DFT results

C₁₆H₁₁N₃ [#2] (at 1 GPa) was studied in HSE06+D3, where its longest distance from H to its first shell of neighbours equals 1.083 Å and its change in volume equals -7.088 %.

Within TPSS, Ag₃SO₄F [#215] (-2.4% biaxial strain in the (001) plane) is found to have a calculated band gap of 0.91 eV.

the Ta-Rh compound TaRh₅ [#65] was studied in OFR2, where its density of states within about 0.2 eV of the Fermi level equals 0.799 states/eV per atom.

Within DFT-LDA, carbon dioxide (CO₂) [#60] is found to have a volume of 12.6 Å³ per atom. In the lab, CO2 (Pa-3) shows a volume of 14.82 Å³/atom (150 K, diffraction).

Within HSE06 hybrid DFT, the Ru-Cu-Al compound RuCu₃Al₄ [#123] is found to have a volume of 13.2 Å³ per atom.

Sn₃Ge₃Se₅Te [#99] was studied in HSE06 hybrid DFT (remark: doubtful: it includes the strain energy of another functional's geometry), where its formation energy equals -0.24 eV per atom.

Within MS-PBEl, ordered Ga₀.₅Al₀.₅As₀.₁₂₅P₀.₁₂₅Sb₀.₇₅ [#8] is found to have a density of states within about 0.4 eV of the Fermi level of 0.048 states/eV per atom.

MgGeO3 [P4mm] was studied in DFT-LDA, where its mean electron effective mass equals 0.25 electron masses.

COS [R3m] (at 1 GPa) was studied in HSE06+D3, where its volume equals 20.0 Å³ per atom.

Within rev-vdW-DF2, the rhenium molybdenum telluride Re₂MoTe₆ [#12] is found to have a volume of 24.8 Å³ per atom.

SrInSn4 [Immm] was studied in MACE-MPA-0 (machine-learned potential), where its formation energy equals -0.27 eV per atom.

Within DFT (PBEsol), the Sc-Rh-Cu-In compound Sc₄RhCu₂In [#166] (+3% shear strain between [0001] and [1-100]) is found to have a density of states within about 0.2 eV of the Fermi level of 0.665 states/eV per atom, an energy relative to the unstrained cell of 1.800 meV/atom and a shear stress of 1.115 GPa.

Within PET-OMat-S (machine-learned potential), Eu₂CdAsSb [#36] (remark: without LO-TO splitting) is found to have a highest zone-center phonon frequency of 162 cm⁻¹.

Ba4Zn3Al [Pmm2] was studied in BEEF-vdW (remark: doubtful: it includes the strain energy of another functional's geometry), where its formation energy equals -0.19 eV per atom.

Within HSE06 hybrid DFT, ordered NbGa₀.₅Al₁.₅ [#166] is found to have a volume of 15.5 Å³ per atom.

Within WC, L12 Fe3Pt [Pm-3m] (spins up-up-down) is found to have a net magnetic moment of 0.86 μB per atom. Experiment gives Fe0.75Pt0.25 (Pm-3m) a saturation moment per atom of 2.15 μB.